{"compound": "GeMoSi", "space_group": "P21/m, no. 11", "method": "PW91", "density of states within about 0.4 eV of the Fermi energy [states/eV per atom]": 0.131}
{"compound": "BaSrRuO4", "space_group": "I4mm", "system": "-4.5% biaxial strain in the (001) plane", "method": "GGA-PBEsol", "density of states within about 0.2 eV of the Fermi energy [states/eV per atom]": 0.376, "strain energy per atom [meV per atom]": 70.73, "direction-averaged in-plane stress σip (positive for tension) [GPa]": -20.18}
{"compound": "ordered In0.75Ga0.25P0.75Sb0.25", "space_group": "Pmm2, no. 25", "method": "GGA-PBE", "remark": "doubtful: it includes the strain energy of another functional's geometry", "heat of formation [eV/atom]": -0.20}
{"compound": "ordered Sn0.5Si0.5C", "space_group": "P3m1, no. 156", "system": "-1.5% biaxial strain in the (0001) plane", "method": "RPBE+D3", "mean atomic volume [Å³ per atom]": 13.0}
{"compound": "Sc3Y2N5 (scandium yttrium nitride)", "space_group": "R-3m, no. 166", "method": "GGA-PBEsol", "incompressibility [GPa]": 191}
{"compound": "beta-bismuth monoiodide", "space_group": "C2/m, no. 12", "method": "PET-MAD-S 1.6+D3(BJ) (machine-learned potential)", "mean atomic volume [Å³ per atom]": 40.7, "experiment": "volume 39.78 Å³/atom (diffraction)"}
{"compound": "HfZr4TiN6", "space_group": "Pm", "method": "GGA-PBEsol", "lattice parameter a [angstrom]": 5.511, "b lattice parameter [angstrom]": 3.175, "cell parameter along the c axis [angstrom]": 7.781, "D_calc [g/cm3]": 8.238, "avg. NN distance rNN [angstrom]": 2.216, "interaxial angle β in the conventional cell [°]": 90.09}
{"compound": "B4 magnesium oxide", "system": "-0.8% uniaxial strain along [11-20]", "method": "rigid-ion Morse (force field)", "mean atomic volume [Å³ per atom]": 12.1, "experiment": "unstrained MgO (Fm-3m): volume 9.34 Å³/atom (296 K, diffraction)"}